Computed values

Q: What does SevenNet-0 (machine-learned potential) give for BaSrZr$_{2}$O$_{6}$ (P4/mmm)?
A: The V/N is 15 Å^3/atom.

Experiment gives Ni1.5Mn1.5Sn (alloy, Fm-3m) a saturation moment per atom of 1 μB (3 K, SQUID M(H) extrapolated from 7 T to zero field).
Q: What does PBEsol give for Mn3Ni3Sn2 (Amm2)?
A: The magnetization M is 0.9 μB/atom.

Q: What does WC give for TiAl$_{2}$ (Fm$\bar{3}$m) (remark: doubtful)?
A: The near-Fermi-level density of states (DOS, window half-width ≈ 0.2 eV) is 0.663 states/eV per atom.

As measured, NdFeO3 (Pnma) at ambient pressure has a volume of 11.82 Å³/atom (293 K, diffraction).
Task: estimate the PBEsol result for neodymium ferrite (NdFeO$_{3}$) (Pm$\bar{3}$m) (at 20 GPa) (remark: not the ground state).
Answer: V/N 10 Å^3/atom

Q: What does WC give for κ-Fe$_{3}$AlC (Pm$\bar{3}$m)?
A: The V/N is 10 Å^3/atom.

Task: estimate the LDA result for Bi$_{2}$SbTe$_{2}$S (P$\bar{3}$m1).
Answer: softest optical mode frequency at q = 0 (negative if unstable) 54.36 1/cm

Q: What does vdW-DF-cx give for chromium ferrite (Fe$_{2}$CrO$_{4}$) (C2/c) (on the lattice of Mn2CrO4)?
A: The near-Fermi-level density of states (DOS, window half-width ≈ 0.4 eV) is 0.726 states/eV per atom, the spin polarization near E$_{F}$ is -14.50 % and the largest atomic spin magnetic moment is 3.587 μB.

Task: estimate the r2SCAN result for ordered TiSi$_{0.5}$Ge$_{0.5}$ (Pmmm) (+1% biaxial strain in the (001) plane, other dimensions held).
Answer: near-Fermi-level density of states (DOS, window half-width ≈ 0.2 eV) 0.537 states/eV per atom